Simulation summary

formula & symmetry & system & experimental value & method & remark & result \\
\hline
AsSiTe₃ & R3̄, No. 148 & - & - & diffusion Monte Carlo on cohesion (with LDA's fixed nodes) & - & E_coh (DMC) 2.96 eV per atom \\
PtRuV₂ & Cmmm, No. 65 & - & - & PBEsol & - & bulk modulus B_0 269 GPa \\
Ag₂AlInTe₄ & I4̄, No. 82 & - & - & r2SCAN+rVV10 & - & bulk modulus B_0 47 GPa \\
Li2TiTeO6 & Pnn2 & (112) surface & - & r²SCAN & - & E_surf 1.11 J/m^2 \\
AsCl₄Cs & P2₁, No. 4 & - & - & r²SCAN & - & calculated density 2.87 g cm⁻³; decomposition energy ΔE_d (compound minus competing phases) 44 meV atom⁻¹; cohesive energy (E_coh) 2.79 eV per atom \\
Mg₂N₄SiSn & I4̄2m, No. 121 & - & - & r2SCAN+rVV10 & - & calculated density 4.35 g cm⁻³; decomposition energy ΔE_d (compound minus competing phases) 72 meV atom⁻¹; cohesive energy (E_coh) 4.81 eV per atom \\
ordered CdSe₀.₂S₀.₈ & R3m, No. 160 & - & - & HSE06+D3 & - & formation energy -0.73 eV per atom \\
Cd₂Se₃TeZn₂ & C2, No. 5 & - & - & derived from G0W0@HSE06 & - & G0W0 correction to the HSE06 band gap 0.47 eV \\
Cu₃O₁₂Ru₄ & Im3̄, No. 204 & - & - & r²SCAN & - & mean atomic volume 10.4 Å³ per atom \\
N₃SiTi₄ & P6₃/mmc, No. 194 & - & - & PBEsol & - & mean atomic volume 10.7 Å³ per atom \\
wurtzite TeZn & - & - & volume 27.59 Å³/atom (diffraction) & r2SCAN+rVV10 & - & mean atomic volume 28.2 Å³ per atom \\
Hf3MnFe8 & R3m & - & - & r²SCAN & - & maximum magnetic moment on an individual atom 3.65 Bohr magnetons; magnetisation μ_0M 1.32 T; modulus of the electron spin polarization P(E_F) 5 %; magnetic energy difference ΔE = E_other − E_FM (lowest-energy other order) 81 meV per magnetic atom \\
AsCaP₂ & P1̄, No. 2 & - & - & HSE06 & - & calculated energy gap 0.36 eV \\
Ag₂Cl₄Ni & Cmmm, No. 65 & - & - & the RPA on the spins' coupling (on r2SCAN+U's orbitals) & too small to rank the orders & RPA energy difference ΔE = E(AFM) − E(FM) 0.0 meV per magnetic atom \\
Ti4MnSb2 & I4/mcm & - & - & r2SCAN+DMFT at 600 K with a fixed double counting, paramagnetic & - & DMFT bandgap E_g in the PM phase 0.0 eV; DMFT mass enhancement 1/Z 1.29; electronic specific heat coefficient γ per formula unit from dynamical mean-field theory 24.2 mJ/(mol K²); maximum instantaneous local moment along a single axis (DMFT) 2.03 Bohr magnetons; maximum persistent local moment μ_loc (one Cartesian component, paramagnetic DMFT) 0.34 Bohr magnetons \\
Cu2GeTeSe2 & Imm2 & - & - & r²SCAN & - & formation energy -0.24 eV per atom \\
BiPO4 & P21/m & - & density 6.323 g/cm³ & r²SCAN & - & calculated density 6.19 g cm⁻³; decomposition energy ΔE_d (compound minus competing phases) -90 meV atom⁻¹; cohesive energy (E_coh) 4.93 eV per atom \\
Ga₂SiTe & I4̄2d, No. 122 & - & - & HSEsol & - & mean atomic volume 25.2 Å³ per atom \\
Bi₃CuO₆ & P2/m, No. 10 & - & - & r2SCAN+U & - & formation energy -1.14 eV per atom \\
Bi₆O₂₇Ru₈Zn₂ & C2, No. 5 & (201) surface & - & r²SCAN & - & E_surf 1.05 J/m^2 \\
Al₄CdSSb₄ & I4̄, No. 82 & (120) surface & - & r2SCAN+rVV10 & - & E_surf 0.65 J/m^2 \\
Heusler InMgNi₂ & - & (221) surface, spin polarization neglected & - & PBEsol & - & vacuum work function 4.05 eV \\
wurtzite LiBr & P63mc & - & - & r2SCAN+rVV10, without spin-orbit coupling, at 300 K & - & DOS effective mass of electrons m_de 0.41 m0; hole density-of-states effective mass 2.45 m0 \\
ilmenite AgO₃Sb & R3̄, No. 148 & - & - & r²SCAN & - & formation energy -1.13 eV per atom \\